According to rev-vdW-DF2, dissociation of adsorbed IrH(PF₃)₄ into adsorbed Ir(PF₃)₄ and an adsorbed H atom on Si-terminated IrSi(011) (axes b < a < c) (remark: this method missed its lab check; the barrier may be too low, as DFT didn't follow the whole path) has an activation energy (Ea) relative to the adsorbed reactant state of 0.25 eV and an Ea,app (from the gas-phase reactant) of -0.69 eV. According to r²SCAN, wurtzite Al₀.₆₇Sc₀.₃₃N with 2.08% Mg on the cation sublattice and 2.08% O on the anion sublattice (zero stress, one Al₃₁Sc₁₆MgN₄₇O special quasirandom structure (SQS)) (remark: the same calculation in r2SCAN+rVV10 missed its lab check) has a piezoelectric coupling coefficient kt^2 of 21.4 %. At the r2SCAN+rVV10//rev-vdW-DF2 level, the surface reaction RhCl(PF₃)₂(ads) + H(ads) → Rh(PF₃)₂(ads) + HCl(ads) on Rh(111) (remark: the same calculation in rev-vdW-DF2 missed its lab check; probably too high; only an estimate, as no saddle converged; the slab's lower magnetic state isn't used) shows an activation barrier from reactants adsorbed at infinite separation of 1.77 eV. According to r2SCAN+rVV10, the band of the skeletal bend at CH bonded to two C and Hf (the lower in wavenumber of 2 such; one mode per cell) at the reacting site after the step O-H* + Hf(MeCp)2Me(OMe) → O-Hf(MeCp)2(OMe)* + CH4 on hydroxylated α-Al₂O₃(0001) with a bridging OH density of 15.3 nm⁻² (1.4 nm² supercell) (remark: not checked against measurements; the product may have lower forms) has an absolute IR intensity A per cell (E-field perpendicular to the surface) of 0.2 km/mol. At the transition-state theory on rev-vdW-DF2//r2SCAN+rVV10 level, the reaction O-H* + Hf(OtBu)4 → O-Hf(OtBu)3* + tBuOH (Hf(OtBu)4 = tetrakis(tert-butoxo)hafnium) at a full inhibitor layer of ethanol (bound by EtOH + OH* → C2H5O* + H2O; 5.9 per nm²) on a-HfO₂ (6.7 OH/nm²) (1.19 nm² supercell, gas pressure 10 Pa) (remark: not checked against measurements; a lower path may exist; crowded by its periodic images; from a constrained structure, not a true saddle; one patch of a glass that a learned potential made; with estimated vibrations) shows a log10 of the first-order rate constant for reaction of the adsorbed species, in s⁻¹, at 250 °C of -47.9. At the G₀W₀@r2SCAN + r2SCAN+rVV10 relaxation energies level, interstitial C in wurtzite CdSe (P63mc) (remark: a lower state may be missing; spin-orbit coupling matters here, and is left out; a charge may not be stable; not converged with the cell's size; not checked against measurements) shows a double donor level (2+/+) above Ev of 0.55 eV. According to r2SCAN with HSE06 band edges, a Pt interstitial in GaAs (best-case growth conditions for incorporation, μ_Pt = -0.94 eV with the elemental standard state as zero) (remark: a lower state may be missing; not checked against measurements) has a formation energy at the VBM for charge state +1 of 2.61 eV, a formation energy at the VBM for charge state 0 of 2.80 eV and an energy of defect formation with the Fermi level at the gap centre of 2.80 eV. According to r2SCAN on r2SCAN+rVV10 geometries, an unsupported (001) nanosheet comprising 6 cationic layers of orthorhombic Pca21-ZrO₂ (polar direction c, 1×2 lateral cell, positive face capped with 2 OH⁻ and negative face with 2 H⁺, 2 Al atoms on the Zr sublattice and 1 vacant O site per 53 Å² cell, dopants confined to the outermost cation layer of the negative-polarity face) (remark: not checked against measurements; includes a lasting rearrangement of the host; sensitive to the arrangement of H) has a doping-induced change in the vacuum level difference (positive polar surface minus negative polar surface) of -1.02 eV. At the LAK on r2SCAN geometries level, an O atom (neighbours In at 2.15 Å (which has 6 O), In at 2.17 Å (6 O), In at 2.18 Å (5 O); 3.96 Å from the defect) at an O vacancy holding one H (charge 0; as H on metal; the missing O was bonded to 2 In and 1 Ga; nearest metals Ga at 1.6 Å, In at 2.2 Å, In at 2.7 Å, Ga at 3.1 Å and Ga at 3.4 Å) in a-In-Ga-O (cation ratio In:Ga = 1:2) (remark: a learned potential made the glass; this form is never the stable one in HSE06) shows a Ns↑ − Ns↓ in the atom's PAW sphere of 0.012 electrons and a p spin population ρp inside the atom's PAW sphere of 0.063 electrons. According to HSE06, F replacing O neighboring a vacant Zr site in ZrHfO₄ (Pc, No. 7) (alloy with ordered site occupancies, energetically preferred defect structure taken separately for each charge) (remark: its two charges lie on unlike sites or axes; not checked against measurements) has a transition level (-/3-) above Ev of 1.72 eV, a pressure derivative of the (-1/-3) level position above the valence-band maximum of 8 meV/GPa and a linear pressure coefficient of E_CBM − ε(-1/-3) of 3 meV/GPa. At the HISS level, hydrogen interstitial defect in a-In-Zn-O, In/Zn = 2/1 (168-atom supercell, sample 3, EF at the CBM, referenced to ½H₂) (remark: a learned potential made the glass; the activation energy is too high, to judge by measurements) shows a ΔEf(min) + ΔEm(long-range) for charge state +1 of 0.20 eV. At the detailed balance with unit sticking on rev-vdW-DF2 level, CH3Cl adsorbed on Mo(321) (remark: this method missed its lab check on binding energies) shows a common logarithm of the desorption rate coefficient k_des in s⁻¹ at 200 °C of 6.4, a common logarithm of the desorption rate coefficient k_des in s⁻¹ at 300 °C of 7.9 and a common logarithm of the desorption rate coefficient k_des in s⁻¹ at 400 °C of 8.8. At the r²SCAN level, Zn on Al's site in TiAlN2 (I41/amd) (an ordered alloy) shows a q_Bader(Zn) of 1.20 e, a local magnetic moment on Zn of 0.0 Bohr magnetons, a relaxation volume ΔV_rel of 2.8 Å³ and a shortest zinc-nitrogen distance of 2.07 Å. According to r2SCAN+rVV10, a Cl atom (in ClH2Si; bonded to Si) of reacted SiH2Cl2 (split into ClH2Si (on O) and Cl (on Ga)) on a-InGaZnO₄ (6.9 OH/nm²) (0.86 nm⁻² coverage) (remark: one small patch, and a learned potential made the glass; the surface is metastable, as it has a lower form; other products may be lower) has a r(Cl-Si) of 2.08 Å and a height relative to the topmost heavy atom of the surface before adsorption of 0.4 Å. According to RPBE//rev-vdW-DF2, the reaction acac* → CH3CCHC(CH3)O* + O* on Al-terminated RuAl(100) (acac: acetylacetonate) has an activation energy (Ea) relative to the adsorbed reactant state of 0.64 eV. According to RPBE, FeB-type HfSi (Pnma, No. 62) has a unit-cell edge length a of 6.946 Å, a b-axis length of 3.8166 Å and a c-axis length of 5.2799 Å. As measured, it has a = 6.889, b = 3.772, c = 5.223 Å (diffraction, on the paper's own axes).